Calculations on ordered In0.5Al0.5Se in I-42d (at a pressure of 0.5 GPa) with HSE yield a cell volume per atom of 28 A^3/atom. With r²SCAN, we obtain for Na2ZnSnTe4 in I-4 a cell volume per atom of 36 A^3/atom. With GFN1-xTB (tight binding), we obtain for Bi4SnTe4 in C2/m (remark: doubtful: it relaxed to a cell whose proportions differ from the given one's by over 8%) a cell volume per atom of 30 A^3/atom. Experiment gives unstrained C3H5N9 (P-1) a volume of 9.92 Å³/atom (150 K, diffraction). Calculations on C3H5N9 in P-1 (-1% (001) biaxial strain) with PET-OMat-S+D3(BJ) (machine-learned potential) yield a cell volume per atom of 10 A^3/atom. Calculations on Ag2 Ca3 Ga1 in P4/mmm (+2% (100) biaxial strain) with GGA-PBEsol yield a cell volume per atom of 25 A^3/atom. Measurements on unstrained CdSiO3 (P21/c) find a volume of 12.62 Å³/atom (293 K, diffraction). With PET-OMat-S+D3(BJ) (machine-learned potential), we obtain for monoclinic cadmium metasilicate ([010] axis strained uniaxially by -2%) a cell volume per atom of 13 A^3/atom. With DFT-LDA, we obtain for Ir1 Nb2 O8 Ru1 in Imm2 (+0.5% (001) biaxial strain) a cell volume per atom of 11 A^3/atom. With GGA-PBEsol, we obtain for Pt2Ge in P63/mmc a cell volume per atom of 15 A^3/atom.